Simulation summary

Compound; Space group; Case; Method; Remark; Result; observed
ordered Zr0.5Ti0.5Te2; -; substitutional Nb on the Zr site in a sheet, 25% Nb doping; PBE; -; DOS near EF (about ±0.4 eV) 0.489 states/eV per atom; -
MoGeSi; No. 107; -; PBE; without LO-TO splitting; highest optical phonon frequency at Γ 352 1/cm; -
Hf2SnSiO8; No. 119; -; PBEsol; doubtful; harmonic average of the effective mass of holes over crystal directions 3.810 mₑ; -
aluminum indium gallium phosphide Al2InGaP4; No. 6; -; PET-MAD-S 1.6 (machine-learned potential); -; "transverse acoustic velocity vT in polycrystalline form 3.489 km s⁻¹; θD from elastic constants 414.3 K"; -
wurtzite GaP; No. 186; (11-20)-oriented surface, 7.8-Å-thick slab; PBE; -; theoretical lowest direct band-gap energy E_dir 1.976 eV; GaP (P63mc): band gap 2.19 eV (nanostructure, film, 10 K, photoluminescence excitation)
Ag; No. 225; (111)-oriented surface, 18.7-Å-thick slab; SCC-DFTB (tight binding); -; surface energy per unit area 1.05 J m⁻²; Ag (Fm-3m): mean surface energy 1.14 J/m² (crystal-vapour)
VCl3; R-3; sheet, 2 layers; PBE+D3(BJ); -; vacuum work function 5.87 eV; -
Pt2GeSi; Pmn21; (100) surface, 7.3 Å film; PBEsol; -; surface energy per unit area 1.53 J m⁻²; -
VO2(R); -; (001)-oriented surface, 5.6-Å-thick slab; r2SCAN; -; "mean distance to the closest neighbouring atom 1.777 angstrom; slab thickness d between the centres of the outermost atoms 4.406 angstrom; minimum atomic pair distance r_min 1.753 angstrom"; -
MgPd3N3F3; No. 6; -; PBE; -; formation energy -0.36 eV atom⁻¹; -
intermetallic LaPt5; No. 191; substitutional Cu on the Pt site (6-fold site), 10% Cu doping; PBE; -; "length of lattice vector a 5.437 angstrom; c-axis length 4.387 angstrom; average distance from the dopant site to its 6 nearest neighbors 2.658 angstrom; volumetric strain based on volume per atom -1.435 %"; -
intermetallic Fe3Sn; No. 225; (110)-oriented surface, 4.2-Å-thick slab; r2SCAN; -; vacuum work function 4.55 eV; -
ordered ZnS0.75Se0.25; No. 25; -; PET-OMat-S (machine-learned potential); -; formation energy -0.79 eV atom⁻¹; -
HfTi2SiO8; No. 6; -; PBEsol; -; "crystallographic density Dx 5.816 g/cm3; mean distance to the closest neighbouring atom 1.887 angstrom; length of lattice vector a 4.548 angstrom; cell length b 2.952 angstrom; c-axis length 9.151 angstrom; interaxial angle β in the conventional cell 90.80 °"; -
Sn5C4Ge; Cm; neutral C vacancy (site 1 of 4), 30-atom cell; r²SCAN+rVV10; -; "mean outward displacement of first-shell atoms from the defect site -0.229 angstrom; displacement d_max of the most displaced host atom 1.293 angstrom"; -
MoSTe; No. 160; freestanding sheet, layer count 1; WC; doubtful; electron affinity (EA) 4.83 eV; -
platinum palladium silicide Pt3PdSi4; No. 26; -; PBE; -; DOS near EF (about ±0.4 eV) 0.260 states/eV per atom; -
ordered Zr0.5Ti0.5Si; -; (100)-oriented film, thickness ≈ 7 Å, indices referred to the ordered cell, Ta substituted for the outermost Ti; RPBE; -; vacuum work function 3.74 eV; -
zirconium nitride ZrN; No. 194; substitutional Hf on the Zr site, 25% Hf doping; LAK; -; DOS near EF (about ±0.4 eV) 0.275 states/eV per atom; -
PtS2; P-3m1; sheet, 2 layers; HSE06; -; electron affinity (EA) 4.60 eV; -
ruthenium nickel germanide RuNiGe2; No. 123; (110)-oriented surface, 6.4-Å-thick slab; revPBE; -; DOS near EF (about ±0.2 eV) 0.612 states/eV per atom; -
hafnium platinum sulfide HfPtS4; No. 10; freestanding sheet, layer count 1; r²SCAN+rVV10; doubtful: the cell's symmetry or starting geometry may have kept it from a lower structure; electron band mass 0.37 mₑ; -
scandium aluminum indium nitride ScAl2InN4; No. 47; -; B3LYP; doubtful: it includes the strain energy of another functional's geometry; excess enthalpy over a mechanical mixture of Pmmm Sc3InN4 and Pmmm Al3InN4 131.0 meV per atom; -
HfGeO4; No. 65; (100)-oriented surface, 9.8-Å-thick slab; HSE06@PBE; -; electron affinity (EA) 6.82 eV; -
ordered GeS0.75Se1.25; No. 5; -; PBE; doubtful; harmonic average of the effective mass of holes over crystal directions 1.685 mₑ; -
vanadium cobalt silicide VCoSi; No. 216; (110)-oriented surface, 11.4-Å-thick slab; PET-OMat-S (machine-learned potential); -; surface energy per unit area 2.52 J m⁻²; -
barium strontium titanium oxide BaSrTiO4; No. 107; (100)-oriented surface, 5.9-Å-thick slab; rigid-ion Morse (force field); -; surface energy per unit area 1.10 J m⁻²; -
Na; No. 223; (001)-oriented surface, 4.1-Å-thick slab; PW91; -; vacuum work function 2.62 eV; Na (bcc, Im-3m): work function 2.75 eV
ordered GaSe0.5S0.5; No. 31; (100)-oriented surface, 7.5-Å-thick slab; revPBE+D3(BJ); doubtful: it includes the strain energy of another functional's geometry; surface energy per unit area 0.77 J m⁻²; -
intermetallic SnCu; -; (10-10)-oriented film, slab thickness of about 11 Å; PBE; -; vacuum work function 4.00 eV; -
CoNi2Cu; P4mm; (110) surface, 7.1 Å film; PBE; -; surface energy per unit area 2.08 J m⁻²; -
litharge (PbO); -; freestanding sheet, layer count 1; PBE0@PBE; -; theoretical E_gap 4.33 eV; bulk PbO (tetragonal, P4/nmm): band gap 1.9 eV (indirect)